Computed values

intermetallic LuPt in Pnma by r²SCAN -> net magnetic moment 0.00 μB per atom
CaSi2O5 in P-1 by r²SCAN -> net magnetic moment 0.00 μB per atom
nickel iridium silicide (NiIrSi) in F-43m by r²SCAN -> net magnetic moment 0.00 μB per atom
intermetallic Pt₅Cu₂Sn in Pbam by r²SCAN -> net magnetic moment 0.00 μB per atom
lanthanum diphosphide in Cc by r2SCANh -> net magnetic moment 0.00 μB per atom
strontium terbium ruthenium oxide (Sr₂TbRuO₆) in P2₁/c by r²SCAN (remark: 4f moments left out) -> net magnetic moment 0.00 μB per atom
bismuth copper oxide (BiCuO₂) in P2₁/m by vdW-DF3-opt2 -> net magnetic moment 0.00 μB per atom
AgHgSbSe₂ in P2₁/m by r2SCAN+rVV10 -> net magnetic moment 0.00 μB per atom
Cr₅SiB₂ in I4/mcm by r²SCAN -> net magnetic moment 0.00 μB per atom
titanium niobium germanide (Ti₄NbGe₃) in P-31m by r²SCAN -> net magnetic moment 0.00 μB per atom
Hf3PdC in Cmcm by r²SCAN -> net magnetic moment 0.00 μB per atom
CaGeTe2 in R-3m by r2SCAN+rVV10 -> net magnetic moment 0.00 μB per atom
mercury(II) molybdate in C2/c by r²SCAN -> net magnetic moment 0.00 μB per atom
indium aluminum antimonide (InAlSb₂) in P-4m2 by r2SCAN+rVV10 -> net magnetic moment 0.00 μB per atom
hafnium carbodiimide in Pbcn by HSEsol -> net magnetic moment 0.00 μB per atom
intermetallic Zr₂Be₂Hg in P4/mbm by r²SCAN -> net magnetic moment 0.00 μB per atom
rubidium vanadium oxide (Rb₂VO₃) in Cmce by r2SCAN+U -> net magnetic moment 0.00 μB per atom
Tl₃AsS₃ in Cm by r2SCAN+rVV10 -> net magnetic moment 0.00 μB per atom
Sr2Au6Zn3 in R-3c by r²SCAN -> net magnetic moment 0.00 μB per atom
intermetallic AuTl₂Bi in Cmcm by vdW-DF-cx -> net magnetic moment 0.00 μB per atom
pyrochlore Lu₂V₂O₇ by r2SCAN+U -> net magnetic moment 0.18 μB per atom [expt.: net moment 0.176 μB/atom (at 5 K, by magnetisation measurements, on a polycrystal)]
Al₂Si₂O₇ in C2/c by r²SCAN -> net magnetic moment 0.00 μB per atom
lanthanum indium gallium oxide (La₃In₂Ga₃O₁₂) in Ia-3d by HSE -> net magnetic moment 0.00 μB per atom
sodium trivanadate in P2₁/m by r2SCAN+rVV10 -> net magnetic moment 0.00 μB per atom